Calculated properties

formula  symmetry  lab value  method  bulk modulus [GPa]
CaCuAs2O7  #14  -  PBEsol  76
Sr2Cu5Al5  Amm2  -  r2SCAN  75
Gd8Ga7AlO24  #2  -  r2SCAN  198
NaAg23S8F8  #1  -  r2SCAN  49
CuBC4N4  #216  -  r2SCAN  33
NaSr2Pd  #12  -  r2SCAN  15
LaIr3Ge2  P6/mmm  -  r²SCAN+rVV10  201
HoZrPt6  #123  -  r2SCAN  215
Li2MnI6  #148  -  r²SCAN+rVV10  16
HfZr2N2  #12  -  r2SCAN  200
ZnP2  P41212  bulk modulus = 62.91 GPa (listed as experimental)  r2SCAN  77
Hf2Zr8MnBi5  #97  -  r2SCAN  106
Sc3AlN2  #194  -  r2SCAN  134
PdV2O6  #136  -  r²SCAN+U+rVV10  255
HgCd2SeS2  #44  -  r²SCAN+rVV10  60
BaPdZn  #194  -  r2SCAN  48
Mg3Al4Ir(HPO4)4(PO4)4·8H2O  #1  -  r2SCAN  39
SmIr3B2  P6/mmm  -  r2SCAN  258
Sc6S5  #12  -  r²SCAN+rVV10  99
NbPd6Al  #123  -  r2SCAN  198
rock-salt HfC  Fm-3m  bulk modulus = 241 GPa (298 K)  r²SCAN+rVV10  250
Ir7Sn4B3  #176  -  r2SCAN  215
ZrAgIn  F-43m  -  r2SCAN  100
wurtzite-stannite Cu2CdSiSe4  -  -  r²SCAN+rVV10  70